Computed values

LiVN2 in P41212 by HSE06 → calculated minimum direct band gap 1.84 eV
ThSnTe in P4/nmm by r2SCAN → crystal density 8.84 g/cm^3, formation energy with respect to competing phases -124 meV atom⁻¹, cohesive energy per atom 4.96 eV/atom, density of states at the Fermi level 0.21 per eV per atom
FeCoAs4 in P2/m by r2SCAN → crystal density 7.49 g/cm^3, formation energy with respect to competing phases 18 meV atom⁻¹, cohesive energy per atom 3.69 eV/atom, density of states at the Fermi level 0.12 per eV per atom
α-TaO(PO4), temperature: 1200 by PET-MAD → mean linear thermal expansion coefficient from 300 to 1200 K by molecular dynamics with a universal interatomic potential 3.5 10⁻⁶/K, α_max − α_min among the a, b and c axes (300 K to 1200 K, uMLIP-MD) 0.2 10⁻⁶/K
Na4CuGa5O10 in C2/m, spin-restricted by r2SCAN → cell volume per atom 10.1 Å³/atom
rhombohedral double perovskite Sr2CrOsO6, transition: Curie by r2SCAN linear response, Monte Carlo → T_C (linear response) 568 K [lab value: Curie temperature 725 K]
FeSn2S5 in C2221 by r2SCAN → cell volume per atom 25.1 Å³/atom
Li4Mn2As3 in Imm2 by r2SCAN → formation energy with respect to competing phases 8 meV atom⁻¹, density of states at the Fermi level 0.23 per eV per atom
Lu2Hf4O11 in Cm by r2SCAN → cell volume per atom 11.9 Å³/atom
KPd2F6 in R-3 by HSE06 → ΔH_f -1.74 eV/atom
HfNi4Ir in F-43m by r2SCAN → modulus of elasticity in shear 118 GPa, Young's modulus E 303 GPa
NaBS2O8 in P1 by r2SCAN → calculated minimum direct band gap 7.24 eV
GdFe4Ga2Al6 in Immm by r2SCAN → net spin moment 0.01 μB/atom
MgHg2Se3 in Imm2 by r2SCAN+rVV10 → net spin moment 0.00 μB/atom
Pr4Lu2O9 in C2/m by r2SCAN → formation energy with respect to competing phases 21 meV atom⁻¹
CaEu2F6 in P-62m by r2SCAN → net spin moment 1.56 μB/atom
spinel Co2GeO4 by HSE06 → calculated minimum direct band gap 3.34 eV, crystal density 5.86 g/cm^3 [lab value: band gap 3.16 eV (diffuse reflectance)]
AlBO3 in P21/c by HSE06 → ΔH_f -2.80 eV/atom
NiFeO(PO4) in C2/c by r2SCAN+U → crystal density 4.29 g/cm^3
Pb3Bi2Si3O12 in P21 by r2SCAN → ΔH_f -2.10 eV/atom
Mn3CrO6 in Ia-3 by r2SCAN+U → crystal density 4.98 g/cm^3, formation energy with respect to competing phases -22 meV atom⁻¹
A15 Cr3Ge, spin-restricted by r2SCAN → bulk modulus B_0 252 GPa
LiTi4Ga5 in P4/m by r2SCAN → cell volume per atom 15.2 Å³/atom
Li3Au in Fm-3m by PBE → net spin moment 0.00 μB/atom
FeCo3 in Pm-3m by PBE → largest atomic magnetic moment 2.62 μ_B, magnetisation μ_0M 1.94 T, magnitude of the spin polarization at the Fermi level 67 %, energy of the lowest non-ferromagnetic order relative to the ferromagnetic state 111 meV per magnetic atom
NbCrB4 in P6/mmm by r2SCAN → bulk modulus B_0 252 GPa
La2Mn2GaGe3 in I-4m2 by r2SCAN → net spin moment 0.01 μB/atom
Li4YbAs2 in R-3m by PBEsol (remark: the magnetic order is undecided) → largest atomic magnetic moment 0.09 μ_B, magnetisation μ_0M 0.01 T, magnitude of the spin polarization at the Fermi level 58 %, energy of the lowest non-ferromagnetic order relative to the ferromagnetic state 0.0 meV per magnetic atom
ScAsO4 in P2/c by r2SCAN → cell volume per atom 10.3 Å³/atom
CdTiTeO6 in P6322 by r2SCAN → bulk modulus B_0 129 GPa
Mg8Pd in I4/mmm by PBE → modulus of elasticity in shear 18 GPa, Young's modulus E 47 GPa
Cd2Ga3CrO8 in R-3m by r2SCAN+U → cell volume per atom 11.4 Å³/atom